As measured, Pb (P63/mmc) has a volume of 29.31 Å³/atom (diffraction). When hcp Pb (space group P6₃/mmc, no. 194) is calculated with PET-OMat-S (machine-learned potential), the atomic volume is 32.4 Å³ per atom.
We ran WC on a 2D form of PtTiS₃Te (remark: doubtful) and found that its electronic DOS in a window of about ±0.4 eV centered on the Fermi energy is 0.260 states/eV per atom.
When a 2D form of SiP is calculated with GGA-PBE, the heat of formation is -0.17 eV per atom.
When the (010) face of AlCuAg₂ (space group Cm, no. 8) (8.9 Å film) is calculated with DFT-LDA, the electronic DOS in a window of about ±0.2 eV centered on the Fermi energy is 0.310 states/eV per atom.